Calculated properties

PET-OMat-S (machine-learned potential) predicts that Cu3Ag3Sn2In2 (Pm, no. 6) (remark: without LO-TO splitting) has a highest phonon wavenumber at q = 0 (without LO–TO splitting) of 171 cm^-1.

MACE-MPA-0 (machine-learned potential) gives Hg2SiTe4 (I-42m, no. 121) an elastic stiffness c44 of 16.22 GPa, a Hill-averaged Poisson ratio of 0.205, a speed of sound (longitudinal, polycrystalline) of 2.237 km s⁻¹, a transverse sound velocity v_t of the polycrystalline aggregate of 1.363 km s⁻¹ and a θ_D^el of 135.6 K.

DFT (PBEsol) gives RbKC2 (P-1, no. 2) a formation energy from the elements of 0.36 eV per atom.

In experiments on unstrained Mg2Si (Fm-3m), the highest zone-centre phonon is 267 cm⁻¹ (at 300 K). PBEsol+D3(BJ) predicts that cubic Mg2Si (+2.4% uniaxial strain along [111]) (remark: without LO-TO splitting) has a highest phonon wavenumber at q = 0 (without LO–TO splitting) of 302 cm^-1.